{"formula": "orthorhombic Ti-Ta-W compound TiTaW2", "sg": "Imm2", "xc": "vdW-DF2", "volume [Å3/atom]": 18}
{"formula": "tetragonal Ti-Ga compound Ti5Ga3", "sg": "I4/mcm", "xc": "PBEsol", "volume [Å3/atom]": 16, "measured": "Ti5Ga3 (P63/mcm): volume 16.55 Å³/atom (diffraction)"}
{"formula": "tetragonal V-Pt-Zn compound VPt3Zn2", "sg": "P4/mmm", "xc": "MACE-MPA-0 (machine-learned potential)", "volume [Å3/atom]": 14}
{"formula": "epsilon-Ti2N", "xc": "PET-OMat-S (machine-learned potential)", "volume [Å3/atom]": 12, "measured": "volume 12.37 Å³/atom (diffraction)"}
{"formula": "LaRhAsF", "sg": "P4/nmm", "xc": "r2SCAN", "volume [Å3/atom]": 18}
{"formula": "zinc-blende BeSe", "sg": "F-43m", "xc": "r2SCAN", "volume [Å3/atom]": 17}
{"formula": "tetragonal Ga4NPAs2", "sg": "I-42m", "xc": "PET-MAD-S 1.6 (machine-learned potential)", "volume [Å3/atom]": 19}
{"formula": "hexagonal Pd-Ni compound Pd3Ni", "sg": "P63/mmc", "xc": "r2SCAN", "volume [Å3/atom]": 14}